Computed values

crystal, space group, case, method, remark, result, expt.
ordered Sn0.5Ge0.5STe0.5Se0.5, -, "nanosheet, uniaxial strain of +2% in the sheet plane, transverse to the shortest primitive vector", PET-OMAD-S (machine-learned potential), -, energy difference ΔE with respect to the unstrained lattice 2.724 meV/atom; uniaxial stress as force per unit width (positive for tension) 1.103 N/m, -
Ag2CuSn, "Pmm2, no. 25", "ε_[001] = -1%, uniaxial", r2SCAN, -, a-axis length 4.635 Å; unit-cell parameter b 6.041 Å; cell parameter along the c axis 4.945 Å; D_calc 9.547 g/cm3; mean nearest-neighbour distance 2.833 Å; shortest center-to-vertex distance in the Cu coordination polyhedron 2.841 Å, -
NiPdGe2, Pmn21, -1.5% biaxial strain in the (001) plane, PBEsol, -, volume 14.4 A^3/atom, -
CsZn2Al2, "I4/mmm, no. 139", -, r2SCAN+D3(BJ), -, computed VBM–CBM gap 0.00 eV, -
InVSe4, "P2_1/c, no. 14", -, PBEsol, -, net magnetization 0.24 μ_B/atom, -
vanadium disulfide, -, nanosheet, LDA, doubtful, net magnetization 0.00 μ_B/atom, -
ordered Cd0.75Mg0.25S0.5Se0.5, "Cmm2, no. 35", -, MACE-MPA-0+D3(BJ) (machine-learned potential), -, G_Hill 12.58 GPa; Young's modulus (Voigt–Reuss–Hill average) 34.85 GPa; Poisson's ratio (Hill) 0.385; longitudinal wave speed cL in a polycrystal 3.820 km s⁻¹; shear sound speed (polycrystalline) 1.653 km s⁻¹; Debye temperature from elastic constants 187.0 K, -
AlCu, "R-3m, no. 166", -, PBE, -, "direction-averaged ωp 7.398 eV; ab-plane unscreened plasma frequency 7.440 eV; ħω_p,c 7.314 eV; (ρλ)_avg over directions 9.395 10⁻¹⁶ Ω m²; ab-plane ρ × λ 9.264 10⁻¹⁶ Ω m²; bulk resistivity × MFP, c direction 9.668 10⁻¹⁶ Ω m²", -
hcp copper, -, "ε_[11-20] = +1%, uniaxial", EAM (force field), -, lowest zone-center optical phonon frequency (negative if imaginary) 105.0 cm⁻¹, -
ZrPtS4, "C2/m, no. 12", -, PET-OMAD-S+D3(BJ) (machine-learned potential), -, volume 18.6 A^3/atom, -
BaSrHfSnO6, "Pmmm, no. 47", "+1.6% [010] uniaxial strain, lateral dimensions fixed", r2SCAN+SOC, doubtful, hole effective mass (harmonic mean over directions) 1.225 m0, -
Ni2GaSb, "Pmn2_1, no. 31", -, PBE, -, volume 15.8 A^3/atom, -
ordered InP0.5As0.5, "P3m1, no. 156", -, r2SCAN+D4, -, volume 26.8 A^3/atom, -
Co3NiGe2, "Pm, no. 6", shear strain of +3% between the [100] and [010] directions, PBEsol, -, net magnetization 0.26 μ_B/atom, -
niobium arsenide, "I4_1md, no. 109", -, CHGNet 0.3.0 (machine-learned potential), -, volume 17.9 A^3/atom, volume 17.39 Å³/atom (diffraction)
VMoC, "P3m1, no. 156", -0.5% equibiaxial strain in (11-20), rev-vdW-DF2, -, density of states within about 0.2 eV of the Fermi energy 0.490 states/eV per atom; average Fermi velocity 4.613 10⁵ m/s; energy difference ΔE with respect to the unstrained lattice 0.981 meV/atom; mean in-plane stress (negative in compression) -2.799 GPa, -